Calculated properties

GaMg2N4Sb (Pmn2_1, no. 31) | r²SCAN | LTC in the direction of easiest heat flow at 300 K from the phonon Boltzmann equation at the r2SCAN level 76.82 W/(m·K)
MgZn4Se5 (I-4) | HSE06 | net magnetization 0.00 Bohr magnetons per atom
(42-1) Ga6Mn5 surface (C2/m, no. 12) | r²SCAN | specific surface energy 1.22 J/m2
YWN3 (C2/c) | HSE06+D3 | computed min. direct gap 3.70 eV | ρ 7.31 g/cm^3 | energy relative to competing phases 36 meV atom⁻¹
Br2Tl (Pnna, no. 52) | G0W0@r²SCAN | electron energy at the onset of rapid impact ionization from G0W0 9.29 eV | one-shot GW band gap adopted for the impact-ionization rate calculation 4.18 eV | onset energy of fast impact ionization for holes (G0W0) 5.2 eV | electron lifetime τ(E_c + 15 eV) from G_0W_0 1.15 fs
mullite-type Mn2O5Y, temperature: 100 | Boltzmann equation in r²SCAN+U | mean phonon Γ/ω at 100 K (r2SCAN+U BTE) 0.20 % | off-diagonal share of the phonon thermal conductivity at 100 K in an r2SCAN+U BTE calculation 0.20 %
CSiTa3 (Cmcm, no. 63) | the bands' velocities (r²SCAN, with PBEsol's spin-orbit correction) | r2SCAN plasma energy including any spin-orbit correction 3.60 eV
O7STe2 (Pmn2_1, no. 31) | Boltzmann equation in r²SCAN+rVV10 | coherence fraction κ_C/(κ_P + κ_C) at 300 K from r2SCAN BTE calculations 15.00 % | lattice thermal conductivity anisotropy κ_max/κ_min at 300 K (dispersion-corrected r2SCAN) 1.39 | worst-direction phonon thermal conductivity k_ph at 300 K (Boltzmann transport, r2SCAN) 1.50 W/(m·K) | mean fractional phonon linewidth ⟨Γ/ω⟩ at T = 300 K from vdW-corrected r²SCAN 3.2 % | lattice thermal conductivity (κ_xx + κ_yy + κ_zz)/3 at 300 K (r2SCAN, BTE) 1.73 W/(m·K)
Ba6O8Zr (Fm-3m, no. 225) | DD-r²SCANH with spin-orbit coupling | computed band-gap energy 4.93 eV
(10-11) Ba2KNb3O9 surface (P-3m1, no. 164) | r²SCAN | specific surface energy 1.47 J/m2
Ba2HfO6Ti (Fm-3m, no. 225) | Meep, on r²SCAN with the gap of HSE06 | flat-lens zone efficiency η under 633 nm illumination 36.9 %
Al2O5Si (Pnma, no. 62), temperature: 300 | Boltzmann equation in PET-MAD, on a structure that the potential relaxed and DFT didn't | ratio of coherences' conductivity κ_C to total lattice thermal conductivity at 300 K (Boltzmann equation, machine-learned force field) 4.40 % | relative contribution of four-phonon processes to the scattering of heat-carrying modes at 300 K, from the Boltzmann transport equation with a machine-learned potential 7.7 % | MLIP-BTE mean free path Λ_50 at 50% thermal conductivity accumulation at 300 K 40.2 nm | a-axis lattice thermal conductivity at 300 K (BTE, machine-learned potential) 13.15 W/(m·K) | lattice contribution to the thermal conductivity along b at 300 K (Boltzmann transport, ML interatomic potential) 13.60 W/(m·K) | MLIP-based BTE lattice thermal conductivity along c at 300 K 24.68 W/(m·K) [measured: thermal conductivity = 10.8 W/(m K) (polycrystal, 97% dense, 308 K, steady-state), thermal conductivity = 9.092 W/(m K) (sillimanite, 298 K)]